Formula & Symmetry & Case & Functional & Result & measured \\
\hline
rock-salt ZrC & - & - & DFT (LDA) & cell volume per atom 12.4 Å^3/atom & volume 12.98 Å³/atom (298 K, diffraction) \\
Ba2Zn2SnAs & P-6m2 & - & MACE-MPA-0 (machine-learned potential) & elastic constant C$_{44}$ 22.44 GPa; Poisson's ratio (Voigt–Reuss–Hill average) 0.261; v$_L$ (polycrystal) 3.401 km/s; v$_t$ (polycrystal) 1.934 km/s; Θ$_D$ (elastic) 204.9 K & - \\
monoclinic OsRuFe$_2$P$_8$ & C2/m, monoclinic & uniaxial strain ε = -1% along [001] & hybrid DFT (HSE06) & lattice parameter a 9.935 Å; cell parameter along the b axis 5.616 Å; cell length c 7.530 Å; density ρ 6.751 g/cm3; ⟨d$_{NN}$⟩ 2.240 Å; minimum distance from Fe to its nearest neighbors 2.241 Å & - \\
rhombohedral Cd$_2$Zn$_3$SSe$_4$ & R3m, rhombohedral & - & AM05 & harmonic mean of the directional hole effective masses 0.278 m_0 & - \\